Simulation summary

According to DFT (r2SCAN), MnZnAs (P4/nmm) has an E_f of -0.24 eV per atom. At the DFT (PBE) level, EuAuIn intermetallic (Pnma) shows an E_f of -0.70 eV per atom. At the r2SCAN+rVV10 level, sodium zinc tin sulfide (Na₂ZnSn₂S₆) (C2) shows an E_f of -0.73 eV per atom. According to DFT (r2SCAN), Rb2Te3 (Immm) has an E_f of -0.87 eV per atom. According to DFT (r2SCAN), ReMn3B4 (Pm) has an E_f of -0.44 eV per atom. At the DFT (r2SCAN) level, potassium sodium antimonide (KNa₂Sb) (Fm3̄m) shows an E_f of -0.59 eV per atom. According to LAK, Li4MgP2 (Pmm2) has an E_f of -0.76 eV per atom. According to r2SCAN+rVV10, AcPtBi (F-43m) has an E_f of -1.05 eV per atom. According to DFT (PBE), copper manganese aluminum selenide (CuMn₂AlSe₄) (P4̄m2) has an E_f of -0.54 eV per atom. At the DFT (LDA) level, Bi2I3Cl3 (C2/c) shows an E_f of -0.77 eV per atom. According to DFT (r2SCAN), NaCaPt₂Cd intermetallic (Imm2) has an E_f of -0.62 eV per atom. At the r2SCAN+U level, cesium manganese fluoride (Cs₇Mn₂F₁₁) (I4/mmm) shows an E_f of -2.95 eV per atom. At the DFT (r2SCAN) level, sodium lithium osmium oxide (NaLiOs₂O₆) (R32) shows an E_f of -1.42 eV per atom. At the DFT (r2SCAN) level, calcium nickel germanide (Ca₂NiGe₂) (C2/m) shows an E_f of -0.64 eV per atom. According to hybrid DFT (HSE06), KSrTaO4 (P3m1) has an E_f of -2.71 eV per atom. At the DFT (PBE) level, lanthanum magnesium silicide (LaMg₂Si₂) (P4/mmm) shows an E_f of -0.48 eV per atom. According to DFT (r2SCAN), Y₂Co₁₅Ni₂ intermetallic (C2/m) has an E_f of -0.10 eV per atom. At the DFT (PBE) level, GdPdPb (P-62m) shows an E_f of -0.72 eV per atom. At the r2SCAN+rVV10 level, Tl2GaAlSe4 (P-4m2) shows an E_f of -0.73 eV per atom. According to DFT (r2SCAN), barium copper niobium oxide (Ba₂CuNbO₆) (R3̄m) has an E_f of -2.52 eV per atom. According to DFT (r2SCAN), CaHf2O2 (R-3m) has an E_f of -2.39 eV per atom. At the hybrid DFT (HSE06) level, Ti2GeO6 (C2) shows an E_f of -2.64 eV per atom. At the DFT (r2SCAN) level, lithium zinc nitride (LiZnN) (I4̄) shows an E_f of -0.34 eV per atom. When LiZnN (F-43m) is measured, the formation enthalpy is -137 kJ/mol (powder, high-temperature oxide melt drop solution calorimetry). According to DFT (PBE), Mg₂In₆Bi intermetallic (P3̄1m) has an E_f of -0.02 eV per atom.